Simulation summary

compound & space group & system & theory & remark & result & observed \\
\hline
VNb$_2$TaN$_4$ & P3m1 & neutral niobium monovacancy (site 2 of 2), cell size N$_{atoms}$ = 32 & DFT-r2SCAN & - & DOS within ~0.4 eV of E$_F$ 0.234 states/eV per atom & - \\
Bi$_3$Te$_4$ & - & 2D form & DFT-r2SCAN & doubtful & DOS within ~0.4 eV of E$_F$ 0.422 states/eV per atom & - \\
hexagonal Pd$_2$Ge & P$\bar{6}$2m & - & DFT-HSE06 & - & DOS within ~0.4 eV of E$_F$ 0.181 states/eV per atom & - \\
paramelaconite (Cu$_4$O$_3$) & - & - & DFT-PBEsol & - & DOS within ~0.4 eV of E$_F$ 0.443 states/eV per atom; spin polarization near the Fermi level 3.53 %; highest spin moment of any atom 0.261 μ_B & ordered moment = 0.46 μB (for Cu, on Cu²⁺, the only magnetic site, by neutron diffraction, on a natural single crystal) \\
ThSi2-type yttrium disilicide & I4$_1$/amd & scandium-on-yttrium substitution, site fraction 1/10 & M06-SX & - & DOS within ~0.4 eV of E$_F$ 0.298 states/eV per atom & - \\
Pt$_3$B & P222$_1$ & - & DFT-PBEsol & - & DOS within ~0.4 eV of E$_F$ 0.474 states/eV per atom & - \\
Hf7ZrSi8 & Cm & - & DFT-r2SCAN & - & DOS within ~0.4 eV of E$_F$ 0.256 states/eV per atom; mixing energy relative to HfSi and ZrSi in the Pnma structure 0.637 meV per atom & - \\
Nb3Au & Pm-3n & Zr substituting for Au, 6.25% Zr & MGGAC & - & DOS within ~0.4 eV of E$_F$ 1.099 states/eV per atom & - \\
Al$_4$Co$_5$Ge & P4/mmm & gold-on-cobalt substitution (site 2 of 3), site fraction 1/20 & DFT-r2SCAN & doubtful & DOS within ~0.4 eV of E$_F$ 0.315 states/eV per atom; spin polarization near the Fermi level 35.46 %; M$_{tot}$ per cell 8.541 μ_B; highest spin moment of any atom 0.907 μ_B & - \\
Mg3Au4Sn & Im-3m & Sb substituting for Sn, 1 in 4 & WC & - & DOS within ~0.4 eV of E$_F$ 0.291 states/eV per atom & - \\
Hf6RhSn2 & P-62m & neutral Sn vacancy, 27-atom cell & BLYP & - & DOS within ~0.4 eV of E$_F$ 0.933 states/eV per atom & - \\
SnAl$_2$La$_5$ & I4/mcm & - & HISS & - & DOS within ~0.4 eV of E$_F$ 0.739 states/eV per atom & - \\
Sc3Sb2Te & P63/mmc & - & r2SCAN+SOC & - & DOS within ~0.4 eV of E$_F$ 0.419 states/eV per atom & - \\
Al$_3$Pt$_2$ & P$\bar{3}$m1 & - & DFT-PBEsol & - & DOS within ~0.4 eV of E$_F$ 0.197 states/eV per atom & - \\
Zn$_2$Ca$_2$Sr & I4/mmm & nickel-on-zinc substitution, Ni doping level: 25% & DFT (LDA) & - & DOS within ~0.4 eV of E$_F$ 0.908 states/eV per atom & - \\
Al$_4$Ni$_2$MoTi & Pmm2 & - & DFT-r2SCAN & - & DOS within ~0.4 eV of E$_F$ 0.618 states/eV per atom & - \\